{"formula": "orthorhombic O4PV", "sg": "Cmcm, #63", "case": "spins alternating (001) planes", "xc": "r²SCAN", "lattice parameter a [Å]": 5.254, "lattice constant b [Å]": 7.812, "c [Å]": 6.257, "theoretical density [g/cm³]": 3.774, "average distance from each atom to its closest neighbor [Å]": 1.599, "observed": "O4PV (Cmcm): a = 5.232, b = 7.774, c = 6.285 Å (diffraction, on the paper's own axes)"}
{"formula": "HfSe8Ti2Zr", "sg": "Pmm2, #25", "case": "+1% biaxial strain in the (001) plane", "xc": "GGA-PBEsol", "lattice parameter a [Å]": 5.222, "lattice constant b [Å]": 5.224, "c [Å]": 10.44, "theoretical density [g/cm³]": 5.815, "average distance from each atom to its closest neighbor [Å]": 2.548, "shortest Se–X distance (X in the first shell) [Å]": 2.462}
{"formula": "B6Ba2MgO12", "sg": "R-3, #148", "case": "at 1.5 GPa", "xc": "GGA-PBE", "lattice parameter a [Å]": 7.115, "c [Å]": 16.80, "theoretical density [g/cm³]": 3.760, "average distance from each atom to its closest neighbor [Å]": 1.527, "shortest O–X distance (X in the first shell) [Å]": 1.328, "longest center-to-vertex distance in the O coordination polyhedron [Å]": 1.417, "observed": "B6Ba2MgO12 (R-3) at ambient pressure: a = 7.094, c = 16.721 Å (293 K, diffraction)"}
{"formula": "IrMo", "sg": "P-6m2, #187", "xc": "DFT-LDA", "lattice parameter a [Å]": 2.744, "c [Å]": 4.419, "theoretical density [g/cm³]": 16.60, "average distance from each atom to its closest neighbor [Å]": 2.719}
{"formula": "HfSe6TiZr", "case": "two-dimensional structure", "xc": "GGA-PBE", "lattice parameter a [Å]": 6.430, "average distance from each atom to its closest neighbor [Å]": 2.617, "height difference Δz between the highest and lowest atoms [Å]": 3.131}
{"formula": "GeSiSn2", "sg": "R3m, #160", "case": "at 1.5 GPa", "xc": "GGA-PBEsol", "lattice parameter a [Å]": 4.244, "c [Å]": 20.76, "theoretical density [g/cm³]": 5.203, "average distance from each atom to its closest neighbor [Å]": 2.490, "shortest Si–X distance (X in the first shell) [Å]": 2.381, "longest center-to-vertex distance in the Si coordination polyhedron [Å]": 2.589}
{"formula": "B2SiV5", "sg": "I4/mcm, #140", "case": "+3% uniaxial strain along [110]", "xc": "r²SCAN", "lattice parameter a [Å]": 5.827, "c [Å]": 10.64, "theoretical density [g/cm³]": 5.598, "average distance from each atom to its closest neighbor [Å]": 2.187, "shortest V–X distance (X in the first shell) [Å]": 2.233, "longest center-to-vertex distance in the V coordination polyhedron [Å]": 2.661, "observed": "unstrained B2SiV5 (T2, I4/mcm): a = 5.81, c = 10.79 Å (X-ray powder diffraction)"}
{"formula": "GaAl2B2N5", "sg": "R3m", "case": "-3.6% uniaxial strain along [0001]", "xc": "GGA-PBE", "lattice parameter a [Å]": 2.960, "c [Å]": 34.77, "theoretical density [g/cm³]": 4.066, "average distance from each atom to its closest neighbor [Å]": 1.693, "shortest B–X distance (X in the first shell) [Å]": 1.495, "longest center-to-vertex distance in the B coordination polyhedron [Å]": 1.499}
{"formula": "CdF4Sr", "sg": "R-3m, #166", "case": "at 8 GPa", "xc": "GGA-PBEsol", "lattice parameter a [Å]": 3.856, "c [Å]": 18.81, "theoretical density [g/cm³]": 5.678, "average distance from each atom to its closest neighbor [Å]": 2.309, "shortest Sr–X distance (X in the first shell) [Å]": 2.390, "longest center-to-vertex distance in the Sr coordination polyhedron [Å]": 2.437}
{"formula": "Ruddlesden–Popper Cl2Co2O5Sr3", "case": "-1.5% uniaxial strain along [110]", "xc": "PBE+D3(BJ)", "lattice parameter a [Å]": 3.811, "c [Å]": 24.34, "theoretical density [g/cm³]": 4.997, "average distance from each atom to its closest neighbor [Å]": 2.236, "shortest Co–X distance (X in the first shell) [Å]": 1.847, "longest center-to-vertex distance in the Co coordination polyhedron [Å]": 1.923, "observed": "unstrained Cl2Co2O5Sr3 (I4/mmm): a = 3.914, c = 24.01 Å (diffraction)"}
{"formula": "N6Nb3Ta2Ti", "sg": "P3m1, #156", "case": "-0.8% biaxial strain in the (0001) plane", "xc": "r²SCAN", "lattice parameter a [Å]": 2.918, "c [Å]": 17.14, "theoretical density [g/cm³]": 10.15, "average distance from each atom to its closest neighbor [Å]": 2.202, "shortest Ta–X distance (X in the first shell) [Å]": 2.192, "longest center-to-vertex distance in the Ta coordination polyhedron [Å]": 2.222}
{"formula": "TaTe8V", "sg": "P422, #89", "case": "+1.2% biaxial strain in the (110) plane", "xc": "GGA-PBE", "lattice parameter a [Å]": 6.594, "c [Å]": 6.989, "theoretical density [g/cm³]": 6.846, "average distance from each atom to its closest neighbor [Å]": 2.853, "shortest Te–X distance (X in the first shell) [Å]": 2.849, "longest center-to-vertex distance in the Te coordination polyhedron [Å]": 3.236}
{"formula": "Ni2Si4TiZr", "sg": "Pm, #6", "case": "+1.5% biaxial strain in the (010) plane", "xc": "DFT-LDA", "lattice parameter a [Å]": 5.128, "lattice constant b [Å]": 3.735, "c [Å]": 5.606, "theoretical density [g/cm³]": 5.705, "average distance from each atom to its closest neighbor [Å]": 2.404, "shortest Ni–X distance (X in the first shell) [Å]": 2.317}
{"formula": "PbCdSeTe", "sg": "R3m", "case": "at 2 GPa", "xc": "GGA-PBE", "lattice parameter a [Å]": 4.310, "c [Å]": 21.00, "theoretical density [g/cm³]": 7.758, "average distance from each atom to its closest neighbor [Å]": 2.969, "shortest Te–X distance (X in the first shell) [Å]": 3.022, "longest center-to-vertex distance in the Te coordination polyhedron [Å]": 3.199}
{"formula": "Mo2Si4TiZr", "sg": "Pmm2, #25", "xc": "GGA-PBE", "lattice parameter a [Å]": 3.025, "lattice constant b [Å]": 7.972, "c [Å]": 5.255, "theoretical density [g/cm³]": 5.809, "average distance from each atom to its closest neighbor [Å]": 2.590}
{"formula": "beta-stannous sulfide", "sg": "Cmcm, #63", "case": "-1.6% uniaxial strain along [001]", "xc": "rev-vdW-DF2", "lattice parameter a [Å]": 4.118, "lattice constant b [Å]": 11.54, "c [Å]": 4.036, "theoretical density [g/cm³]": 5.222, "average distance from each atom to its closest neighbor [Å]": 2.607, "shortest S–X distance (X in the first shell) [Å]": 2.607, "observed": "unstrained SnS (Pnma): density 5.08 g/cm³ (288 to 298 K)"}
{"formula": "CGe2Si2Sn", "sg": "Imm2, #44", "xc": "GGA-PBE", "lattice parameter a [Å]": 3.840, "lattice constant b [Å]": 11.32, "c [Å]": 5.426, "theoretical density [g/cm³]": 4.675, "average distance from each atom to its closest neighbor [Å]": 2.136, "shortest Sn–X distance (X in the first shell) [Å]": 2.301}
{"formula": "Sb2Se2Te", "sg": "R-3m", "case": "-1% biaxial strain in the (0001) plane", "xc": "PBE+D3(BJ)", "lattice parameter a [Å]": 4.068, "c [Å]": 28.89, "theoretical density [g/cm³]": 6.365, "average distance from each atom to its closest neighbor [Å]": 2.871, "shortest Sb–X distance (X in the first shell) [Å]": 2.808, "longest center-to-vertex distance in the Sb coordination polyhedron [Å]": 3.125, "observed": "unstrained Sb2Se2Te (tetradymite type, R-3m): a = 4.115 Å"}
{"formula": "O5SnW", "sg": "Pmn21, #31", "case": "+2.4% uniaxial strain along [001]", "xc": "GGA-PBE", "lattice parameter a [Å]": 3.785, "lattice constant b [Å]": 3.876, "c [Å]": 13.99, "theoretical density [g/cm³]": 6.190, "average distance from each atom to its closest neighbor [Å]": 1.903, "shortest W–X distance (X in the first shell) [Å]": 1.793}
{"formula": "AlB2-type TaB2", "sg": "P6/mmm", "case": "-0.75% biaxial strain in the (0001) plane", "xc": "GGA-PBE", "lattice parameter a [Å]": 3.074, "c [Å]": 3.350, "theoretical density [g/cm³]": 12.27, "average distance from each atom to its closest neighbor [Å]": 1.997, "shortest Ta–X distance (X in the first shell) [Å]": 2.440, "longest center-to-vertex distance in the Ta coordination polyhedron [Å]": 2.440, "observed": "unstrained TaB2 (AlB2 type, P6/mmm): density 12.6 g/cm³ (X-ray); unstrained TaB2 (hexagonal, P6/mmm): a = 3.085 Å"}
{"formula": "O4TiV", "sg": "Cmmm, #65", "case": "+1.2% biaxial strain in the (100) plane", "xc": "GGA-PBEsol", "lattice parameter a [Å]": 6.413, "lattice constant b [Å]": 6.580, "c [Å]": 2.911, "theoretical density [g/cm³]": 4.402, "average distance from each atom to its closest neighbor [Å]": 1.931, "shortest V–X distance (X in the first shell) [Å]": 1.930}
{"formula": "BrFePRb", "sg": "Cc, #9", "case": "+3% uniaxial strain along [001]", "xc": "GGA-PBEsol", "remark": "doubtful", "lattice parameter a [Å]": 7.237, "lattice constant b [Å]": 11.75, "c [Å]": 5.395, "theoretical density [g/cm³]": 3.932, "average distance from each atom to its closest neighbor [Å]": 2.491, "shortest Rb–X distance (X in the first shell) [Å]": 3.409}
{"formula": "KLaO6Ru2", "sg": "P4/mmm, #123", "xc": "GGA-PBE", "lattice parameter a [Å]": 4.005, "c [Å]": 7.733, "theoretical density [g/cm³]": 6.375, "average distance from each atom to its closest neighbor [Å]": 2.118, "shortest Ru–X distance (X in the first shell) [Å]": 1.881, "longest center-to-vertex distance in the Ru coordination polyhedron [Å]": 2.022}
{"formula": "Al7InN8", "sg": "Cm, #8", "case": "+0.8% uniaxial strain along [100]", "xc": "GGA-PBEsol", "lattice parameter a [Å]": 21.27, "lattice constant b [Å]": 3.153, "c [Å]": 5.481, "theoretical density [g/cm³]": 3.893, "average distance from each atom to its closest neighbor [Å]": 1.904, "shortest In–X distance (X in the first shell) [Å]": 2.068}
{"formula": "rhombohedral tetraaluminium tricarbide", "sg": "R-3m, #166", "case": "-2% uniaxial strain along [0001]", "xc": "GGA-PBE", "lattice parameter a [Å]": 3.365, "c [Å]": 24.63, "theoretical density [g/cm³]": 2.970, "average distance from each atom to its closest neighbor [Å]": 1.961, "shortest C–X distance (X in the first shell) [Å]": 1.904, "longest center-to-vertex distance in the C coordination polyhedron [Å]": 2.174, "observed": "unstrained Al4C3 (D71, R-3m): density 2.95 g/cm³; unstrained Al4C3 (R-3m): a = 3.338, c = 25.002 Å (powder X-ray diffraction)"}
{"formula": "BiMn2O6Sb", "sg": "R3, #146", "case": "spins ferromagnetic", "xc": "GGA-PBE", "lattice parameter a [Å]": 5.597, "c [Å]": 14.09, "theoretical density [g/cm³]": 6.992, "average distance from each atom to its closest neighbor [Å]": 2.034}
{"formula": "ErMn3Ni4O12", "sg": "Im-3, #204", "xc": "PBE+U", "lattice parameter a [Å]": 7.357}
{"formula": "CdMoO6Te", "case": "two-dimensional structure", "xc": "r²SCAN", "lattice parameter a [Å]": 5.278, "average distance from each atom to its closest neighbor [Å]": 1.864, "height difference Δz between the highest and lowest atoms [Å]": 7.816}
{"formula": "Br3Li6N", "sg": "Fm-3m, #225", "xc": "GGA-PBEsol", "lattice parameter a [Å]": 8.879, "theoretical density [g/cm³]": 2.802, "average distance from each atom to its closest neighbor [Å]": 2.207, "observed": "a = 8.895 Å (diffraction)"}
{"formula": "GeN8Si5", "sg": "Pm, #6", "case": "-2.4% biaxial strain in the (001) plane", "xc": "GGA-PBE", "lattice parameter a [Å]": 7.536, "lattice constant b [Å]": 2.885, "c [Å]": 7.799, "theoretical density [g/cm³]": 3.635, "average distance from each atom to its closest neighbor [Å]": 1.734, "shortest N–X distance (X in the first shell) [Å]": 1.717}
{"formula": "Mn2NiS2Se", "sg": "P3m1, #156", "case": "+1% biaxial strain in the (11-20) plane", "xc": "GGA-PBEsol", "remark": "doubtful", "lattice parameter a [Å]": 3.512, "c [Å]": 8.644, "theoretical density [g/cm³]": 5.657, "average distance from each atom to its closest neighbor [Å]": 2.413, "shortest Ni–X distance (X in the first shell) [Å]": 2.281, "longest center-to-vertex distance in the Ni coordination polyhedron [Å]": 2.285}
{"formula": "AlAs2Ga", "sg": "P3m1, #156", "case": "+2.4% biaxial strain in the (0001) plane", "xc": "r²SCAN", "lattice parameter a [Å]": 4.096, "c [Å]": 13.06, "theoretical density [g/cm³]": 4.316, "average distance from each atom to its closest neighbor [Å]": 2.471, "shortest As–X distance (X in the first shell) [Å]": 2.469, "longest center-to-vertex distance in the As coordination polyhedron [Å]": 2.498}